Simulation summary

Task: estimate the LDA result for rock salt TiN (-1.5% uniaxial deformation along [001]).
Answer: volume per atom 9.1 A^3/atom
Measurements on unstrained TiN (Fm-3m) find a volume of 9.51 Å³/atom (diffraction).

Task: estimate the PET-OMAD-S (machine-learned potential) result for WTa₂C₃ (#12) (+2.4% uniaxial deformation along [010]).
Answer: volume per atom 10.8 A^3/atom

Q: What does mBJ give for B3N2As (Cm) (on the lattice of B3N2P)?
A: The calculated VBM–CBM gap is 1.39 eV.

Task: estimate the PET-OMat-S (machine-learned potential) result for In₂B₂AlP₅ (#160).
Answer: volume per atom 19.0 A^3/atom